First-principles data

compound  symmetry  functional  result  experiment
Au2K2P2Se6  C2/m  optB86b-vdW  atomic volume 27 Å3/atom  -
YbMg2Sb2  P-3m1  r²SCAN+rVV10  atomic volume 27 Å3/atom  volume 28.24 Å³/atom (diffraction)
PrSiB3  I41/amd  PBE  shear modulus 88 GPa; Young modulus 217 GPa  -
Bi3O4Br  P4/mmm  r²SCAN+rVV10  ρ_calc 8.97 g/cm^3; energy relative to the most stable decomposition products -6 meV atom⁻¹; cohesion energy 3.92 eV/atom  -